{"formula": "Ba3STeSe", "sg": "P2/m", "case": "(1+1) SL", "xc": "PET-OMAD-S (machine-learned potential)", "shear modulus (VRH average) [GPa]": 20.06, "VRH Young's modulus [GPa]": 51.05, "VRH Poisson's ratio": 0.273, "vL (polycrystal) [km s⁻¹]": 3.595, "isotropic aggregate VS [km s⁻¹]": 2.010, "elastic-constant Debye temperature TD [K]": 201.2}
{"formula": "TaAl2", "sg": "Pnma", "xc": "optB86b-vdW", "density of electronic states g(E) within roughly 0.4 eV on either side of the Fermi level [states/eV per atom]": 0.397}
{"formula": "HfVTe4", "sg": "P-3m1", "case": "(1+1) SL", "xc": "DFT-LDA", "density of electronic states g(E) within roughly 0.4 eV on either side of the Fermi level [states/eV per atom]": 0.639, "spin polarization near the Fermi level [%]": 19.51, "max. atomic spin moment ms [μB]": 0.772, "shear modulus (VRH average) [GPa]": 25.79, "VRH Young's modulus [GPa]": 64.66, "C11 [GPa]": 84.58}
{"formula": "TiCo2P2", "sg": "P-3m1", "xc": "mBEEF", "remark": "doubtful: it includes the strain energy of another functional's geometry", "formation enthalpy [eV/atom]": -0.77}
{"formula": "Au", "sg": "Im-3m", "xc": "rSCAN", "V/N [Å³ per atom]": 17.8, "measured": "Au (Fm-3m): volume 16.88 Å³/atom (293 K, diffraction)"}
{"formula": "LiSePS", "sg": "Pm", "xc": "DFT (PBEsol)", "shear modulus (VRH average) [GPa]": 25.00, "VRH Young's modulus [GPa]": 61.26, "highest zone-center phonon frequency of the computed cell [1/cm]": 513.8, "VRH Poisson's ratio": 0.225, "vL (polycrystal) [km s⁻¹]": 4.588, "isotropic aggregate VS [km s⁻¹]": 2.733}
{"formula": "KRuO3", "sg": "Pm-3m", "xc": "r2SCAN meta-GGA", "V/N [Å³ per atom]": 11.6}
{"formula": "NbRu2Ti", "sg": "P4/mmm", "xc": "RPA@r2SCAN", "formation enthalpy [eV/atom]": -0.51}